First-principles data

AgCl₆CuTi in R3, rhombohedral was studied in HSE06 hybrid DFT, where its calculated E_gap equals 1.9 eV.
Within DFT (PBE), Au₃FeZn₂ in P3̄m1, trigonal is found to have a calculated E_gap of 0.0 eV.
Within DFT (PBE), Nb₃Ti in P4/mmm, tetragonal (NSP calculation) is found to have a calculated E_gap of 0.0 eV.
Within HSE06 hybrid DFT, calcite-type BFeO₃ is found to have a calculated E_gap of 3.7 eV.
Within r2SCAN meta-GGA, CsFe₂KSe₄ in C2, monoclinic is found to have a calculated E_gap of 1.1 eV.
In experiments on LaPt2 (Fd-3m), the band gap is 0 eV (a metal, no gap). LaPt2 in P6/mmm was studied in r2SCAN meta-GGA, where its calculated E_gap equals 0.0 eV.
In experiments on MgSiN2 (wurtzite-type superstructure, orthorhombic, Pna21), the band gap is 5.6 eV (powder, X-ray absorption and emission spectroscopy). chalcopyrite MgSiN2 in I-42d was studied in r2SCAN meta-GGA, where its calculated E_gap equals 4.0 eV.
Within r2SCAN meta-GGA, ScTi3Mn2Fe6 in P3m1 is found to have a calculated E_gap of 0.0 eV.